* α-GeSe (Pnma): rev-vdW-DF2 mass per unit volume 5.332 g/cm3, average distance from each atom to its closest neighbor 2.569 Å, cell parameter a 11.05 Å [observed: density 5.6 g/cm³ (orthorhombic, 298 K), a = 10.828, b = 3.834, c = 4.382 Å (orthorhombic Pnma, 300 K, Pnma setting, powder XRD, on the paper's own axes)]
* PbHgS2 (R-3m): r²SCAN mass per unit volume 8.261 g/cm3, average distance from each atom to its closest neighbor 2.838 Å, cell parameter a 4.090 Å, lattice parameter c 19.64 Å, ⟨d⟩ from the S site to its 6 NNs 2.875 Å
* In2AlGaNAs3 (R3m): PBE mass per unit volume 5.096 g/cm3, average distance from each atom to its closest neighbor 2.392 Å, cell parameter a 3.990 Å, lattice parameter c 40.07 Å, ⟨d⟩ from the N site to its 4 NNs 2.304 Å
* Bi3InN4 (I4/mmm): PBEsol mass per unit volume 10.63 g/cm3, average distance from each atom to its closest neighbor 2.412 Å, cell parameter a 5.018 Å, lattice parameter c 9.898 Å, ⟨d⟩ from the Bi site to its 6 NNs 2.520 Å